First-principles data

[LDA (VWN)] zinc-blende ZnSe (space group F4̄3m, no. 216), +3.6% biaxial strain in the (001) plane, other dimensions held: hole effective mass (harmonic mean over directions) = 0.166 mₑ [experimental value: unstrained ZnSe (F-43m): hole mass 0.6 m_e (density-of-states)]
[MACE-MPA-0 (machine-learned potential)] orthorhombic PbTiO₂S (space group Pmm2, no. 25), at 9 GPa: mean atomic volume = 14.9 A^3/atom
[DFT-PBE] orthorhombic TaWMo (space group Fmm2, no. 42), +3% biaxial strain in the (001) plane: mean density of states in a window of roughly ±0.2 eV centred on EF = 0.499 states/eV per atom, mean Fermi speed = 7.204 10⁵ m/s, E_strain = 33.44 meV per atom, ⟨σ∥⟩ (tension positive) = 10.18 GPa
[PBE+D3(BJ)] tetragonal Na₄SrS₂F₂ (space group P4/mmm, no. 123): electron band mass = 0.49 mₑ
[DFT (LDA)] zinc-blende CdTe, -1.5% biaxial strain in the (001) plane: mean atomic volume = 33.2 A^3/atom [experimental value: unstrained CdTe (F-43m): volume 34.01 Å³/atom (diffraction)]
[DFT-r2SCAN] Al2AsSb (space group P3m1), +2% uniaxial strain along [1-100]: E_strain = 3.163 meV per atom, stress along the uniaxial loading direction (positive for tension) = 1.956 GPa
[DFT-PBEsol] orthorhombic SrTiO₃ (space group Amm2, no. 38), +0.8% uniaxial strain along [100]: E_strain = 0.578 meV per atom, stress along the uniaxial loading direction (positive for tension) = 2.159 GPa
[DFT-PBE] rhombohedral CaBi₂SnO₆ (space group R3̄, no. 148) (remark: without LO-TO splitting): highest optical phonon frequency at Γ = 589 cm-1
[DFT-PBEsol] orthorhombic AlAg (space group Cmmm, no. 65): mean density of states in a window of roughly ±0.2 eV centred on EF = 0.270 states/eV per atom, mean Fermi speed = 10.23 10⁵ m/s
[DFT-PBE] rhombohedral Na₂BiSbO₆ (space group R3, no. 146), -1% biaxial strain in the (0001) plane: calculated band gap Eg = 1.65 eV
[DFT (LDA)] orthorhombic ordered Sn₀.₅Ge₀.₂₅Si₀.₂₅ (space group Pmm2, no. 25), -2% biaxial strain in the (001) plane: mean atomic volume = 26.3 A^3/atom
[PBE+D3(BJ)] trigonal NaInBr₄ (space group P3m1, no. 156), -1.5% uniaxial strain along [11-20], other dimensions held: lowest zone-center optical phonon frequency (negative if imaginary) = 33.27 cm-1
[LAK] h-WO₃ (space group P6/mmm, no. 191): mean atomic volume = 15.2 A^3/atom [experimental value: volume 14.99 Å³/atom (diffraction)]
[PBE+U] cubic perovskite PbZrO₃: calculated band gap Eg = 2.44 eV
[PET-MAD-S 1.6 (machine-learned potential)] NaTaO3 (space group R-3): mean atomic volume = 12.8 A^3/atom [experimental value: NaTaO3 (Pnma): volume 11.74 Å³/atom (diffraction)]
[PBE+D3] monoclinic CsBaSb₄ (space group Pm, no. 6), +0.5% biaxial strain in the (100) plane: mean density of states in a window of roughly ±0.2 eV centred on EF = 0.305 states/eV per atom
[PET-MAD-S 1.6 (machine-learned potential)] α-quartz SiO2 (space group P3221), +2.4% biaxial strain in the (0001) plane: mean atomic volume = 13.2 A^3/atom [experimental value: unstrained SiO2 (P3221): volume 12.57 Å³/atom (diffraction)]
[PET-OMAD-S (machine-learned potential)] rhombohedral ordered In₀.₂₅Ga₀.₇₅P (space group R3m, no. 160), +2.4% biaxial strain in the (11-20) plane: mean atomic volume = 22.1 A^3/atom
[PET-OMat-S (machine-learned potential)] orthorhombic AuCuSn₂ (space group Pnnm, no. 58), +1.5% biaxial strain in the (100) plane: mean atomic volume = 22.2 A^3/atom
[MEAM (force field)] AlN (space group Fm-3m), -1.6% biaxial strain in the (111) plane: mean atomic volume = 8.3 A^3/atom [experimental value: unstrained AlN (P63mc): volume 10.43 Å³/atom (diffraction)]
[DFT-PBEsol] orthorhombic MnTe (space group Cmcm, no. 63): largest atomic spin magnetic moment = 3.795 Bohr magnetons [experimental value: MnTe (NiAs type, P63/mmc): ordered moment 5 μB (for Mn)]
[PBE+D3(BJ)] PbCdSe2 (space group P-6m2): mean atomic volume = 33.4 A^3/atom
[PET-MAD-S 1.6 (machine-learned potential)] cubic NbRu₂Ag (space group Fm3̄m, no. 225): mean atomic volume = 15.1 A^3/atom
[DFT-PBEsol] tetragonal MnFe₂Ni₉ (space group P4/mmm, no. 123), +1.5% biaxial strain in the (001) plane: magnetic moment = 1.21 μB per atom